DFT results

crystal, space group, functional, calculated band gap [eV], experimental value
KPF6, R-3, HSE06, 10.08, -
tetragonal RuZrO4, #109, HSE06, 1.56, -
Na3FeN2, Ia-3, HSE06, 2.13, -
tetragonal SnAlLiSe4, #82, HSEsol, 2.58, -
FeScTaO5, P21/c, r²SCAN+U, 2.90, -
rhombohedral Be19B2C9, #160, r²SCANh, 0.77, -
CsK4BaMg8Ga8(NO)F48·2H2O, P1, HSE06, 2.72, -
triclinic FeCN3H6Se2, #2, HSE06, 2.54, -
triclinic ZnSr2I6, #2, r2SCAN, 3.27, -
tetragonal MnCoN2, #122, r2SCAN, 0.00, -
tetragonal SnCaN2, #122, r²SCAN+rVV10, 1.67, SnCaN2 (R-3m): band gap 2.3 eV (UV-vis diffuse reflectance)
MnGaAlTe3Se, P2, HSE06, 2.12, -